DFT results

Task: estimate the HSE result for WGe2 (space group I4/mmm) (-1% biaxial strain in the (001) plane) (remark: without LO-TO splitting).
Answer: highest phonon wavenumber at q = 0 (without LO–TO splitting) 283 cm-1

Q: What does GGA-PBEsol give for MgCd2ZnSe4 (space group #111)?
A: The volume per atom is 26.1 Å³ per atom.

Q: What does MS0 give for NaLaS2 (space group #166)?
A: The volume per atom is 25.3 Å³ per atom.

Task: estimate the PET-OMat-S (machine-learned potential) result for InGa5P3Sb3 (space group #156).
Answer: ΔHf -0.15 eV/atom

Q: What does EAM (force field) give for Ti3WAl4 (space group #12)?
A: The lowest zone-center optical phonon frequency (negative if imaginary) is 40.55 cm-1.

Task: estimate the r²SCAN result for Li2Ba2ZrSe3S2 (space group #12) (remark: doubtful).
Answer: average high-frequency dielectric constant 5.744 and mean long-wavelength refractive index 2.397

Q: What does PET-MAD-S 1.6 (machine-learned potential) give for Mg4CdSe5 (space group #160)?
A: The volume per atom is 26.9 Å³ per atom.

Q: What does r²SCAN give for Au3Cu (space group #221) (-4.5% uniaxial strain along [111])?
A: The a-axis lattice constant is 4.004 Å, the density is 16.97 g/cm3, the mean NN distance is 2.771 Å, the shortest Au nearest-neighbour distance is 2.771 Å, the longest Au–neighbour distance in the first coordination sphere is 2.891 Å and the average strain perpendicular to the loading direction is 1.931 %.
When unstrained Au3Cu (Pm-3m) is measured, a = 4.088 Å (diffraction).

Q: What does r²SCAN give for Al3Ga2N4P (space group #44)?
A: The mean bond length at the Ga site for 2-fold coordination is 1.970 Å.

Q: What does N12 give for MgZrGa6 (space group #123)?
A: The electronic density of states near the Fermi level (within about 0.2 eV) is 0.357 states/eV per atom.

Task: estimate the HSE result for Y2CuAu (space group #225) (remark: without LO-TO splitting).
Answer: highest phonon wavenumber at q = 0 (without LO–TO splitting) 165 cm-1

Q: What does r²SCAN give for Zr6Al2GaC3 (space group #12) (-2% biaxial strain in the (001) plane)?
A: The lowest zone-center optical phonon frequency (negative if imaginary) is 91.25 cm-1.